| crystal | symmetry | system | theory | remark | result | measured |
|---|---|---|---|---|---|---|
| HgZn4S2Te3 | Cm | neutral Hg-on-Zn antisite (site 2 of 4), 30-atom cell, from the pure elements | r2SCAN | - | E_f 1.09 eV | - |
| Sr2IrCoSi2 | P-4m2 | substitutional Pt on the Ir site, substituted fraction x = 1/4 | AM05 | doubtful: it includes the strain energy of another functional's geometry | ΔE_sub -0.12 eV | - |
| InSbTe2 | R3m | substitutional Se on the Te site (site 1 of 2), substituted fraction x = 1/14 | HSE06 | - | calculated width of the largest electronic gap close to EF 0.271 eV; calculated E_gap (HOMO-LUMO) 0.271 eV | - |
| Ca2Cu3Ga | P6_3/mmc | - | PBEsol | - | formation energy from the elements -0.23 eV/atom | - |
| Mg2ZnS3 | Cc | Sb substituting for Mg (site 2 of 2), 1 in 12 | WC | - | calculated E_gap (HOMO-LUMO) 0.279 eV | - |
| Pt4In | C2/c | substitutional Zn on the In site, substituted fraction x = 1/6 | PBEsol | doubtful: it relaxed to a cell whose proportions differ from the given one's by over 8% | density of electronic states g(E) within roughly 0.4 eV on either side of the Fermi level 0.637 states/eV per atom | - |
| CaGa2Al2 | P4/nmm | (100) surface plane, 8.6 Å thick film | WC | - | work function φ 3.94 eV | - |
| Pd2AgSn | Fm-3m | - | rev-vdW-DF2 | - | density of electronic states g(E) within roughly 0.2 eV on either side of the Fermi level 0.399 states/eV per atom; mean Fermi velocity ⟨vF⟩ 9.010 10⁵ m/s | - |
| In3GaPSb3 | Cm | (010) surface plane, 11.1 Å thick film | GAM | - | VBM depth below vacuum 4.65 eV | - |
| LiTi3O6 | R3 | neutral Ti vacancy (site 3 of 3), supercell size: 40 atoms, reference: pure elements | LDA | doubtful: it includes the strain energy of another functional's geometry | E_f 3.89 eV | - |
| TiMnO4 | P2/c | (001) surface plane, 4.9 Å thick film | PBEsol | not the ground state | calculated electronic band gap 0.50 eV | - |
| orthorhombic CsMnO4 | Pnma | (001) surface, 7.9 Å film | LDA | - | VBM depth below vacuum 7.38 eV | - |
| La3Pt2Si4 | C2/m | - | HSE06 | - | calculated electronic band gap 0.00 eV | - |
| TaV3Mo4 | Pmmm | substitutional W on the vanadium site (site 1 of 2), substituted fraction x = 1/12 | r2SCAN | - | ΔE_sub -0.02 eV | - |
| MgZrTiO5 | C2/m | - | rMS-RPBEl | doubtful | mh* (harmonic average over directions) 1.234 mₑ | - |
| Ta5WAl2C4 | P-3m1 | neutral W on the Ta site (site 3 of 3), supercell size: 48 atoms, reference: pure elements | vdW-DF-cx | doubtful: it includes the strain energy of another functional's geometry | E_f 1.83 eV | - |
| Mn2AlB2 MAB phase | Cmmm | - | r²SCAN+rVV10 | - | density of electronic states g(E) within roughly 0.4 eV on either side of the Fermi level 0.391 states/eV per atom; spin polarisation in the vicinity of the Fermi level 45.04 %; largest local magnetic moment (spin contribution) 0.535 Bohr magnetons | ordered moment 0.71 μB (for Mn, 1.6 K, neutron powder diffraction) |
| CaMg4Rh | Pmma | neutral Mg on the Ca site, supercell size: 24 atoms, reference: pure elements | optB86b-vdW | doubtful: it includes the strain energy of another functional's geometry | E_f 0.76 eV | - |
| ZrWN2 | P-6m2 | substitutional H on the N site (next to 2 W and 3 Zr), substituted fraction x = 1/16 | PBEsol | - | density of electronic states g(E) within roughly 0.4 eV on either side of the Fermi level 0.369 states/eV per atom | - |
| YRh2B2C | I4/mmm | (100) surface plane, 7.5 Å thick film | LDA | - | density of electronic states g(E) within roughly 0.2 eV on either side of the Fermi level 0.359 states/eV per atom | - |
| Rh3Ga2Al2 | R-3m | substitutional Pb on the Al site, substituted fraction x = 1/8 | PBEsol | - | ΔE_sub 2.57 eV | - |
| LaYNiCu | Amm2 | neutral Ni on the Cu site, 24-atom supercell | PBEsol | - | density of electronic states g(E) within roughly 0.4 eV on either side of the Fermi level 0.849 states/eV per atom | - |
| AgAl | Fd-3m | (001) surface, 6.0 Å film | HSE06 | doubtful | density of electronic states g(E) within roughly 0.2 eV on either side of the Fermi level 0.282 states/eV per atom | - |
| RbIrTe2 | R-3m | substitutional Co on the Ir site, substituted fraction x = 1/7 | r2SCAN | - | lattice parameter a 4.113 Å; unit-cell edge length c 24.00 Å; mean dopant–neighbour distance over the 6 closest atoms 2.642 Å; ΔV/V (per-atom volumes) -0.758 % | - |